First-principles data

r2SCAN predicts that HfMn6GaGe5 [P6mm, No. 183] has a crystal density of 8.51 g/cm3, a signed distance to the hull of all other phases (positive above) of 30 meV/atom, an atomization energy per atom of 3.94 eV per atom and a N(EF) of 0.31 per eV per atom.
r2SCAN predicts that the (102) surface of SrCu7P8N16 [I-4] has a γ_surf of 0.47 J/m2.
r2SCAN predicts that Gd3SbO3 [C2/m, No. 12] has a volume per atom of 19.3 Å^3/atom. In the lab, it shows a volume of 19.30 Å³/atom (293 K, diffraction).
r²SCAN+rVV10 predicts that SrCaTbBiO6 [P21, No. 4] has a conduction-band effective mass of 0.68 m₀.
r2SCAN predicts that Mn2Ge(10-10) surface [P63/mmc, No. 194] has a γ_surf of 1.32 J/m2.
r²SCAN+rVV10 predicts that a neutral Se vacancy in MgHgSe2 [I-42d] (Se-rich) has a formation enthalpy of 2.34 eV.
r2SCAN gives La8P4Se3 [C2/m, No. 12] a crystal density of 5.48 g/cm3, a signed distance to the hull of all other phases (positive above) of 41 meV/atom, an atomization energy per atom of 5.41 eV per atom and a N(EF) of 0.54 per eV per atom.
r²SCAN+rVV10 gives BaAg2SiS4(010) surface [I222, No. 23] a γ_surf of 0.50 J/m2.
HSE06 predicts that In27As26N [P1, No. 1] has a calculated band gap Eg of 0.21 eV.
HSE06 predicts that trirutile ZnSb2O6 has a calculated minimum direct band gap of 2.85 eV, a calculated band gap with SOC of 2.86 eV, a crystal density of 6.62 g/cm3 and a signed distance to the hull of all other phases (positive above) of -117 meV/atom. As measured, it has a band gap of 3.35 eV (powder, UV-vis diffuse reflectance), a band gap of 3.31 eV (single crystal, 295 K, UV-vis absorption edge) and a density of 6.64 g/cm³ (ordonezite).
r2SCAN gives Li5Cu4P6 [Immm, No. 71] an E_form of -0.52 eV per atom.
r2SCAN gives SrAg4Al6 [P-6m2, No. 187] an E_form of -0.16 eV per atom.
r²SCANh gives AgCuHgSnSe4 [I-4, No. 82] a volume per atom of 26.2 Å^3/atom.
r2SCAN predicts that Cu2CdSiSeS3 [Cm, No. 8] has a modulus of rigidity (G) of 30 GPa and an elastic modulus of 80 GPa.
r²SCAN+rVV10 gives inverse trirutile Cr2WO6(110) surface [P42/mnm, No. 136] (against: TiO2) an ionization potential (semilocal DFT) of 6.72 eV and an electron affinity (semilocal DFT) of 5.55 eV.
HSE06 with spin-orbit coupling where it matters, at 300 K gives delafossite AgInO2 [R-3m, No. 166] a HSE06 electron DOS mass of 0.33 m₀.
r²SCAN+U gives beta′-MoO3 an OH adsorption free energy of 2.55 eV, an overpotential for the oxygen evolution reaction (OER) of 1.32 V, a ΔG(OH* → O*) of 2.25 eV and an abs(ΔG_O* − ΔG_OH* − 1.6 eV) of 0.65 eV.
PBEsol gives Ni5Ir [C2/m] an E_form of 0.02 eV per atom.
r2SCAN gives Y3C5 [P4/mmm, No. 123] a γ (most stable face and termination) of 1.32 J/m2.
r2SCAN predicts that the (10-14) surface of Ag7In6 [R-3m] has a γ_surf of 0.61 J/m2.
r2SCAN gives BaInAlTe4 [I222] a volume per atom of 37.3 Å^3/atom.
r²SCAN+rVV10 predicts that Sc4GeTe3 [Pm-3m, No. 221] has a net spin moment of 0.00 μB per atom.
r²SCAN+U predicts that β-CuB4O7 has a modulus of rigidity (G) of 144 GPa and an elastic modulus of 356 GPa.
HSE06 gives CaZnSi3O8 [P-1, No. 2] a calculated minimum direct band gap of 6.03 eV, a crystal density of 3.08 g/cm3 and a signed distance to the hull of all other phases (positive above) of 4 meV/atom.
r2SCAN predicts that WAl(210) surface [Fd-3m, No. 227] has a work function of 4.25 eV.
r²SCAN+rVV10 gives LiCu3TiTe4 [P-43m, No. 215] a volume per atom of 24.6 Å^3/atom.
r2SCAN predicts that the (110) surface of Cs12Hg11CdSb12Se36 [Cm] (remark: perhaps lowered by a distortion) has a γ_surf of 0.20 J/m2.
HSE06+D3 gives ZnBeC8O8N12H20Cl4 [P-1, No. 2] a volume per atom of 10.0 Å^3/atom.
r2SCAN gives the (010) facet of LuYO2(O2) [Cm, No. 8] a γ_surf of 1.53 J/m2.
HSE06 predicts that NaCaAlSi2O7 [Cmm2, No. 35] has a calculated minimum direct band gap of 6.78 eV.
HSE06 gives SrBe2P2 [I4/mmm, No. 139] a volume per atom of 16.7 Å^3/atom.
HSE06 predicts that AgZn2AlS4 [I-42m] has a calculated minimum direct band gap of 3.14 eV.